{"formula": "Hf₃Au₃Zn₃Al₂Ga", "sg": "#2", "xc": "PET-OMat-S (machine-learned potential)", "remark": "without LO-TO splitting", "top zone-centre optical mode [cm-1]": 286}
{"formula": "CaNiBr₆", "sg": "#148", "xc": "HSE06", "theoretical minimum direct band gap [eV]": 1.351, "Hill shear modulus [GPa]": 10.61, "Hill Young's modulus EH [GPa]": 27.58, "C11 [GPa]": 33.77, "C12 [GPa]": 11.39, "C13 [GPa]": 19.32}
{"formula": "DyRu₂Si₂", "sg": "#139", "xc": "MS-PBEl", "formation energy per atom [eV/atom]": -0.83}
{"formula": "LuZrBi", "sg": "#129", "xc": "PBEsol", "remark": "without LO-TO splitting", "top zone-centre optical mode [cm-1]": 226}
{"formula": "CaAt2", "sg": "P-3m1", "case": "+3% biaxial strain in the (0001) plane", "xc": "r2SCAN+D3(BJ)", "hole effective mass mh* harmonically averaged over directions [m0]": 0.547, "E(ε) − E(0) [meV/atom]": 7.336, "avg. in-plane stress (+ = tension) [GPa]": 0.881}
{"formula": "C₅H₅BrNO₄Re", "sg": "#2", "case": "at 2 GPa", "xc": "LDA", "theoretical E_gap [eV]": 2.75}
{"formula": "Na₅PO₄Te", "sg": "#129", "case": "on the lattice of Ag5PO4Te", "xc": "HSE06", "theoretical minimum direct band gap [eV]": 4.301}
{"formula": "Pb₅SnSe₆", "sg": "#164", "case": "+2% uniaxial strain along [0001]", "xc": "PET-OMAD-S (machine-learned potential)", "volume [Å³/atom]": 28.2}
{"formula": "alpha-PbO2-type TiO₂", "xc": "MACE-MPA-0 (machine-learned potential)", "formation energy per atom [eV/atom]": -3.17, "measured": "TiO2 (rutile, P42/mnm): formation enthalpy = -944 kJ/mol (298 K)"}
{"formula": "Cs₂TeAt₆", "sg": "#87", "case": "on the lattice of Rb2TeAt6", "xc": "r²SCAN", "hole effective mass mh* harmonically averaged over directions [m0]": 1.350}
{"formula": "ordered BaIn₀.₅Al₀.₅", "sg": "#160", "xc": "PBEsol", "volume [Å³/atom]": 42.6}
{"formula": "ZrTiGe2O8", "sg": "I-4", "case": "+2.4% biaxial strain in the (001) plane", "xc": "SevenNet-0 (machine-learned potential)", "E(ε) − E(0) [meV/atom]": 14.28, "avg. in-plane stress (+ = tension) [GPa]": 8.846}
{"formula": "BaV₃O₈", "sg": "#12", "case": "+2% biaxial strain in the (001) plane", "xc": "LDA", "spin polarization P close to the Fermi level [%]": 74.48, "maximum spin magnetic moment on a single atom [μ_B]": 0.795}
{"formula": "ordered Sn₀.₂Ge₀.₈S₀.₆Te₀.₄", "sg": "#107", "xc": "PBEsol", "volume [Å³/atom]": 23.6}
{"formula": "Al5N3PAs", "sg": "C222", "xc": "AM05", "remark": "doubtful: it includes the strain energy of another functional's geometry", "relative energy vs. Imm2 ordering [meV/atom]": -0.306}
{"formula": "Cu₃Se₂", "sg": "#155", "xc": "HSE06", "volume [Å³/atom]": 17.1, "measured": "Cu3Se2 (P-421m): volume = 17.56 Å³/atom (diffraction)"}
{"formula": "delafossite CuGaO₂", "case": "+0.75% uniaxial strain along [11-20]", "xc": "HSE06", "theoretical E_gap [eV]": 2.40, "measured": "unstrained CuGaO2 (R-3m): band gap = 2.55 eV (powder, optical absorption)"}
{"formula": "ordered Li₀.₅Na₀.₅BiTe₂", "sg": "#10", "xc": "mTASK", "remark": "doubtful", "hole effective mass mh* harmonically averaged over directions [m0]": 0.627}
{"formula": "ordered Cs₀.₅Rb₀.₅NaSe₀.₅S₀.₅", "sg": "#25", "xc": "HSEsol", "theoretical E_gap [eV]": 2.91}
{"formula": "WSSe", "sg": "#156", "case": "P3m1 order with 20% unlike pairs", "xc": "GAM", "remark": "doubtful: it includes the strain energy of another functional's geometry", "energy measured from that of the P3m1 ordering with an unlike-pair fraction of 13% [meV/atom]": -1.783}
{"formula": "Ni₂PtAl₃", "sg": "#156", "case": "+0.5% biaxial strain in the (10-10) plane", "xc": "PBEsol+DMFT", "theoretical E_gap [eV]": 0.00}
{"formula": "Ba3Mg6Pt3Ag2Au", "sg": "Fmm2", "case": "-3% biaxial strain in the (010) plane", "xc": "r²SCAN", "longest Au–neighbour distance in the first coordination sphere [Å]": 2.804, "strain perpendicular to the (010) plane [%]": 3.204}
{"formula": "CdCu₂I₄", "sg": "#121", "xc": "PBEsol", "volume [Å³/atom]": 31.8}
{"formula": "SrGeF₆", "sg": "#166", "xc": "HSE06", "bulk modulus [GPa]": 61}
{"formula": "MgBe₄SSe₄", "sg": "#160", "xc": "HSE06", "theoretical E_gap [eV]": 3.05}
{"formula": "FeB-type MnB", "sg": "#62", "case": "+1.5% biaxial strain in the (010) plane", "xc": "r²SCAN", "unit cell dimension a [Å]": 5.570, "lattice parameter b [Å]": 2.933, "c lattice constant [Å]": 4.171, "mass density [g/cm3]": 6.411, "mean nearest-neighbour distance [Å]": 1.981, "shortest B nearest-neighbour distance [Å]": 1.795, "measured": "MnB (Pnma): a = 5.563, b = 2.977, c = 4.147 Å (300 K, diffraction, on the paper's own axes); unstrained MnB (Pnma): density = 6.2 g/cm³ (288 K)"}
{"formula": "C₈H₁₀N₂O₆", "sg": "#1", "xc": "rVV10", "volume [Å³/atom]": 9.1, "measured": "volume = 9.63 Å³/atom (293 K, diffraction)"}
{"formula": "HfTiCSi", "sg": "#6", "xc": "r²SCAN", "density of electronic states g(E) within roughly 0.2 eV on either side of the Fermi level [states/eV per atom]": 0.351}
{"formula": "Sn2SeTe", "sg": "Pmn21", "xc": "rev-vdW-DF2", "volume [Å³/atom]": 29.9}
{"formula": "CdSn₄S₂Te₃", "sg": "#139", "xc": "HSEsol", "theoretical E_gap [eV]": 0.00}
{"formula": "ordered In₀.₂Ga₀.₂Al₀.₆P", "sg": "#160", "case": "+2.4% biaxial strain in the (0001) plane", "xc": "r²SCAN", "effective mass of electrons [m0]": 0.18}
{"formula": "AgAlS₂", "sg": "#156", "case": "+1% uniaxial strain along [11-20], other dimensions held", "xc": "HSE06", "theoretical E_gap [eV]": 2.84, "measured": "unstrained AgAlS2 (chalcopyrite, I-42d): band gap = 3.13 eV"}